{"formula": "Ir4Co", "case": "(0001) film, about 11 Å thick ({111} on the underlying cubic axes)", "xc": "r2SCAN", "magnetic moment per atom [μ_B/atom]": 0.40}
{"formula": "HfZrSbAs", "sg": "P-6m2", "xc": "PBEsol", "elastic constant C33 [GPa]": 188.1, "elastic constant C44 [GPa]": 116.6, "polycrystalline Poisson's ratio ν (Hill average)": 0.277, "longitudinal sound speed in the polycrystalline material [km s⁻¹]": 4.740, "polycrystalline shear wave velocity [km s⁻¹]": 2.631, "θD from the mean sound velocity [K]": 314.3}
{"formula": "PtCu6", "sg": "R-3", "xc": "PBEsol", "incompressibility [GPa]": 184}
{"formula": "C40 tantalum disilicide", "xc": "PBEsol", "mean density of states in a window of roughly ±0.2 eV centred on EF [states/eV per atom]": 0.340}
{"formula": "Pt2AuZn3", "sg": "P4/mmm", "xc": "r2SCAN", "formation enthalpy [eV atom⁻¹]": -0.49}
{"formula": "In2AlPSb2", "sg": "Pm", "xc": "TPSSh", "computed E_gap [eV]": 0.56}
{"formula": "Mg3Nb6O11", "sg": "P-3m1", "case": "W substituting for Nb, 1 in 12", "xc": "PBEsol", "substitution energy [eV]": 1.55}
{"formula": "Hf3Nb2C3N2", "sg": "I4/mmm", "case": "(001)-oriented surface, slab thickness = 11.3 Å", "xc": "r2SCAN+SOC", "remark": "doubtful: it includes the strain energy of another functional's geometry", "E_surf [J/m2]": 2.18}
{"formula": "wadsleyite (dimagnesium silicate)", "case": "In substitutional on Si (In_Si), 1 of 4 replaced", "xc": "HSE06", "a-axis length [Å]": 5.806, "unit cell dimension b [Å]": 11.68, "lattice parameter c [Å]": 8.398, "⟨dNN⟩ (dopant site, 4-fold coordination) [Å]": 2.027, "change in average atomic volume [%]": 5.835}
{"formula": "Li2ZnGeS4", "sg": "Pc", "case": "Sn substitutional on Ge (Sn_Ge), 1 of 4 replaced", "xc": "PBEsol", "substitution energy [eV]": 0.04}
{"formula": "SrPtTeO6", "sg": "P312", "xc": "HISS", "remark": "doubtful", "direction-averaged hole mass mh (harmonic mean) [m₀]": 3.496}
{"formula": "ZrMoSi", "sg": "Pnma", "case": "(100)-oriented surface, slab thickness = 13.9 Å", "xc": "HISS", "computed E_gap [eV]": 0.00}
{"formula": "TaW2SnS8", "sg": "P3m1", "case": "neutral W vacancy (site 1 of 2), 36-atom cell, from the pure elements", "xc": "optB88-vdW", "remark": "doubtful: it includes the strain energy of another functional's geometry", "formation energy E_f [eV]": 5.00}
{"formula": "Cs3GaF6", "sg": "R-3", "case": "O substituting for F, 1 in 24", "xc": "HSE06", "computed widest band gap in the vicinity of the Fermi level [eV]": 3.684, "computed occupied-unoccupied gap [eV]": 3.684, "net spin magnetisation per cell [Bohr magnetons]": 1, "largest atomic spin magnetic moment [Bohr magnetons]": 0.840}
{"formula": "MgLa2InN", "sg": "P4/mmm", "case": "Pb substitutional on Mg (Pb_Mg), 1 of 6 replaced", "xc": "PBEsol", "mean density of states in a window of roughly ±0.4 eV centred on EF [states/eV per atom]": 0.451}
{"formula": "Y2ScAlO6", "sg": "R-3", "case": "Pb substitutional on Sc (Pb_Sc), 1 of 4 replaced", "xc": "PBEsol", "net spin magnetisation per cell [Bohr magnetons]": 1, "largest atomic spin magnetic moment [Bohr magnetons]": 0.154}
{"formula": "Sr4Pt2Pd", "sg": "R-3m", "xc": "HISS+SOC", "V/N [Å³/atom]": 28.8}
{"formula": "InGa6Sb7", "sg": "Cm", "xc": "HSE12", "computed widest band gap in the vicinity of the Fermi level [eV]": 0.689, "computed occupied-unoccupied gap [eV]": 0.689}
{"formula": "MoRh", "sg": "P4/mmm", "xc": "r2SCAN", "V/N [Å³/atom]": 14.5}
{"formula": "SrMn2C2", "sg": "I4/mmm", "case": "(100) surface, 7.1 Å film", "xc": "optPBE-vdW", "remark": "doubtful", "work function Φ [eV]": 4.07}
{"formula": "Hf2ZrNbN4", "sg": "I-4m2", "xc": "HSE06", "remark": "doubtful: it includes the strain energy of another functional's geometry", "formation enthalpy [eV atom⁻¹]": -1.61}
{"formula": "CaMn2NAs", "sg": "Cmcm", "xc": "r2SCAN+rVV10", "largest atomic spin magnetic moment [Bohr magnetons]": 3.259}
{"formula": "Mg9In2Sn", "sg": "P4/mmm", "case": "Cd substitutional on Mg (Cd_Mg) (site 1 of 4), 1 of 36 replaced", "xc": "r2SCAN+D3(BJ)", "mean density of states in a window of roughly ±0.4 eV centred on EF [states/eV per atom]": 0.372}
{"formula": "TiTaV2Ge2", "sg": "P4mm", "case": "Pb substitutional on Ta (Pb_Ta), 1 of 4 replaced", "xc": "HSE06", "mean density of states in a window of roughly ±0.4 eV centred on EF [states/eV per atom]": 0.396}
{"formula": "Sc3SnO", "sg": "C2/m", "case": "Ti substituting for Sn, 1 in 6", "xc": "PBEsol", "a-axis length [Å]": 8.787, "unit cell dimension b [Å]": 8.787, "lattice parameter c [Å]": 4.396, "⟨dNN⟩ (dopant site, 12-fold coordination) [Å]": 3.046, "change in average atomic volume [%]": -0.290}
{"formula": "Fe2Ni", "sg": "Cmcm", "xc": "PET-OMat-S (machine-learned potential)", "incompressibility [GPa]": 155, "experiment": "Fe2Ni (alloy, Fm-3m): bulk modulus = 101.6 GPa (298 K, adiabatic)"}
{"formula": "kesterite Cu2ZnSnSe4", "sg": "I-4", "case": "Mo substituting for Cu (site 1 of 2), 1 in 8", "xc": "r2SCAN", "computed occupied-unoccupied gap [eV]": 0.000}
{"formula": "Mg3AuAg2", "sg": "P4/mmm", "case": "(101)-oriented surface, slab thickness = 9.3 Å", "xc": "optB86b-vdW", "computed E_gap [eV]": 0.00}
{"formula": "AgBSe2", "case": "two-dimensional (2D) nanosheet", "xc": "PBEsol", "E_vac − E_VBM [eV]": 5.54}
{"formula": "Ti4CoZn3", "sg": "P4/mmm", "case": "(110) surface, 8.5 Å film", "xc": "PBEsol", "E_surf [J/m2]": 2.01}
{"formula": "Ca2RuPt3Si4", "sg": "P-4m2", "xc": "PBEsol", "mean density of states in a window of roughly ±0.4 eV centred on EF [states/eV per atom]": 0.380}
{"formula": "FeCo8", "sg": "I4/mmm", "case": "(100)-oriented surface, slab thickness = 7.4 Å", "xc": "PBEsol", "mean density of states in a window of roughly ±0.2 eV centred on EF [states/eV per atom]": 1.153, "spin polarisation near the Fermi level [%]": -69.48, "largest atomic spin magnetic moment [Bohr magnetons]": 2.473}